Benchmark for Y2SiO4(CO3) (P-1)

Density. Calculations give 4.36 g/cm³ with r2SCAN. Measurements give 4.47 g/cm³ (iimoriite).

Volume. Calculations give 11.42 Å³/atom with r2SCAN. Experiment gives 11.40 Å³/atom (diffraction).